First-principles data

carbon (space group R-3m) was studied in rev-vdW-DF2 (remark: without LO-TO splitting), where its highest Γ-point phonon frequency equals 1568 cm-1. Measurements on C (diamond, Fd-3m) find a highest zone-centre phonon of 1332 cm⁻¹ (single crystal, Raman).
Within MACE-MPA-0+D3(BJ) (machine-learned potential), the magnesium tin oxide MgSn$_{3}$O$_{4}$ (space group I4mm) (remark: without LO-TO splitting) is found to have a highest Γ-point phonon frequency of 534 cm-1.
A sheet of β-InSe (space group P63/mmc) (1 layer) was studied in PBE+D3(BJ) (remark: without LO-TO splitting), where its highest Γ-point phonon frequency equals 226 cm-1.
Within SevenNet-l3i5 (machine-learned potential), the titanium iridium oxide TiIrO$_{4}$ (space group Cmmm) (remark: without LO-TO splitting) is found to have a highest Γ-point phonon frequency of 730 cm-1.
Within Stillinger-Weber (force field), Cd$_{2}$HgSeTe$_{2}$ (space group P3m1) (remark: without LO-TO splitting) is found to have a highest Γ-point phonon frequency of 238 cm-1.
Within PET-OMat-S (machine-learned potential), In5NP3As (space group Imm2) (remark: without LO-TO splitting) is found to have a highest Γ-point phonon frequency of 385 cm-1.
Within Stillinger-Weber (force field), Cd$_{2}$Zn$_{2}$Se$_{3}$Te (space group Cm) (remark: without LO-TO splitting) is found to have a highest Γ-point phonon frequency of 307 cm-1.
Within PET-OMat-S (machine-learned potential), the Nb-Mo-Co compound Nb$_{3}$MoCo$_{2}$ (space group Fmm2) (remark: without LO-TO splitting) is found to have a highest Γ-point phonon frequency of 304 cm-1.
BiSbSe$_{2}$Te (space group R3m) was studied in PBE+D3(BJ) (remark: without LO-TO splitting), where its highest Γ-point phonon frequency equals 181 cm-1. As measured, BiSbSe2Te (R3m) has a highest zone-centre phonon of 186.6 cm⁻¹ (5 K, polarised Raman scattering).
Within DFT-PBEsol, the Ba-Mg compound Ba$_{2}$Mg (space group I4/mcm) (remark: without LO-TO splitting) is found to have a highest Γ-point phonon frequency of 168 cm-1.
Within rigid-ion Morse (force field), ZnSnO3 (space group C2/m) (remark: without LO-TO splitting) is found to have a highest Γ-point phonon frequency of 786 cm-1.
Within MACE-MPA-0 (machine-learned potential), TiAlO3 (space group R3c, rhombohedral) (remark: without LO-TO splitting) is found to have a highest Γ-point phonon frequency of 678 cm-1.
Pb6S5Se (space group C2/m) was studied in PET-OMat-S (machine-learned potential) (remark: without LO-TO splitting), where its highest Γ-point phonon frequency equals 197 cm-1.
the Fe-Co-Pd compound Fe$_{2}$CoPd (space group P4/mmm) was studied in DFT-PBE (remark: without LO-TO splitting), where its highest Γ-point phonon frequency equals 250 cm-1.
the Pd-Au-Sn compound PdAuSn$_{8}$ (space group C222) was studied in PET-OMat-S (machine-learned potential) (remark: without LO-TO splitting), where its highest Γ-point phonon frequency equals 148 cm-1.
Li$_{3}$Cl$_{2}$I (space group I4/mmm) was studied in DFT (LDA) (remark: without LO-TO splitting), where its highest Γ-point phonon frequency equals 368 cm-1.
Within SevenNet-0 (machine-learned potential), the Li-Al compound Li$_{5}$Al$_{4}$ (space group P-3m1) (remark: without LO-TO splitting) is found to have a highest Γ-point phonon frequency of 321 cm-1.
the tungsten molybdenum carbide WMoC (space group P2$_{1}$2$_{1}$2) was studied in PET-MAD-S 1.6 (machine-learned potential) (remark: without LO-TO splitting), where its highest Γ-point phonon frequency equals 691 cm-1.
Within Stillinger-Weber (force field), Cd$_{3}$Hg$_{2}$SeTe$_{4}$ (space group I-4m2) (remark: without LO-TO splitting) is found to have a highest Γ-point phonon frequency of 237 cm-1.
Within PET-OMAD-S+D3(BJ) (machine-learned potential), In$_{2}$SeS (space group R3m) (remark: without LO-TO splitting) is found to have a highest Γ-point phonon frequency of 269 cm-1.
Within DFT-PBE, the tantalum niobium carbide TaNbC$_{2}$ (space group P-6m2) (remark: without LO-TO splitting) is found to have a highest Γ-point phonon frequency of 674 cm-1.
Within DFT-PBEsol, the scandium indium nitride ScInN$_{2}$ (space group R-3m) (remark: without LO-TO splitting) is found to have a highest Γ-point phonon frequency of 582 cm-1.
Within SevenNet-l3i5 (machine-learned potential), magnesium metasilicate (space group C2/m) (remark: without LO-TO splitting) is found to have a highest Γ-point phonon frequency of 974 cm-1. Experimentally, MgSiO3 (R-3) has a highest zone-centre phonon of 802 cm⁻¹ (powder, 293 K, Raman spectroscopy).
Within PET-MAD-S 1.6 (machine-learned potential), the silver copper fluoride AgCuF$_{4}$ (space group P2$_{1}$/c) (remark: without LO-TO splitting) is found to have a highest Γ-point phonon frequency of 603 cm-1.
Within PET-OMat-S (machine-learned potential), the Ag-Ni-Sn compound Ag$_{2}$Ni$_{3}$Sn$_{2}$ (space group C2/m) (remark: without LO-TO splitting) is found to have a highest Γ-point phonon frequency of 231 cm-1.
Within SevenNet-l3i5 (machine-learned potential), the Au-Cu-Sn compound AuCuSn$_{2}$ (space group Pnnm) (remark: without LO-TO splitting) is found to have a highest Γ-point phonon frequency of 170 cm-1.
the yttrium aluminum arsenide Y$_{2}$Al$_{3}$As$_{2}$ (space group C2/m) was studied in PET-MAD-S 1.6 (machine-learned potential) (remark: without LO-TO splitting), where its highest Γ-point phonon frequency equals 283 cm-1.
Within MACE-MPA-0 (machine-learned potential), the indium gallium aluminum phosphide In$_{2}$Ga$_{2}$AlP$_{5}$ (space group R3m) (remark: without LO-TO splitting) is found to have a highest Γ-point phonon frequency of 423 cm-1.
Within DFT-PBEsol, the scandium gallium nitride Sc$_{4}$GaN$_{5}$ (space group C2/m) (remark: without LO-TO splitting) is found to have a highest Γ-point phonon frequency of 622 cm-1.
Within DFT-PBEsol, Cd2Zn3S3Se2 (space group R3m) (remark: without LO-TO splitting) is found to have a highest Γ-point phonon frequency of 333 cm-1.
Within PET-OMAD-S (machine-learned potential), the Mo-Ag compound Mo$_{3}$Ag$_{2}$ (space group C2/m) (remark: without LO-TO splitting) is found to have a highest Γ-point phonon frequency of 215 cm-1.
Within MACE-MPA-0+D3(BJ) (machine-learned potential), SrCaPCl (space group P4/mmm) (remark: without LO-TO splitting) is found to have a highest Γ-point phonon frequency of 229 cm-1.